Simulation summary

At the MS2 level, Sn<sub>3</sub>S<sub>2</sub>Se [P-3m1, No. 164] shows a computed electronic band gap of 0.00 eV.

At the rSCAN level, GeSi5 [P3m1] shows a computed electronic band gap of 0.54 eV.

At the PBE+D3(BJ) level, RbBr2Cl [P4/mmm] (on the lattice of CsBr2Cl) shows a computed electronic band gap of 1.61 eV.

At the GGA-PBE level, PbSiGeC [R3m, No. 160] (cell parameters taken from SnSiGeC) shows a computed electronic band gap of 0.00 eV.

According to GGA-PBEsol, Hf<sub>2</sub>ZrO<sub>6</sub> [Immm, No. 71] has a computed electronic band gap of 3.51 eV.

At the GGA-PBEsol level, calcite-type ScBO<sub>3</sub> [R-3c, No. 167] shows a computed electronic band gap of 4.27 eV.

In experiments on LiNbO3 (R3c), the optical gap is 3.91 eV (UV absorption edge at an absorption coefficient of 20 cm-1). At the PBE0@PBE level, paraelectric LiNbO3 [R-3c] shows a computed electronic band gap of 5.27 eV.

According to DFT-LDA, PHF<sub>2</sub> [P2<sub>1</sub>2<sub>1</sub>2<sub>1</sub>, No. 19] (under biaxial strain of -1% in the (001) plane) has a computed electronic band gap of 2.86 eV.

When unstrained TiS2 (C6, P-3m1) is measured, the optical gap is 0.7 eV (298 K, Ti1+xS2, x near 0). According to PBE+D3(BJ), TiS<sub>2</sub> [P-3m1, No. 164] (under biaxial strain of -2.4% in the (0001) plane) has a computed electronic band gap of 0.00 eV.

At the PBE+D3(BJ) level, SnCdO<sub>2</sub> [P4mm, No. 99] shows a computed electronic band gap of 0.52 eV.

According to r²SCAN, AuInTeSe [R3m] (on the lattice of AuBiTeSe) has a computed electronic band gap of 0.00 eV.

At the GGA-PBE level, Zn4S2SeTe [P3m1] (P3m1 order with 40% unlike pairs) shows a computed electronic band gap of 0.32 eV.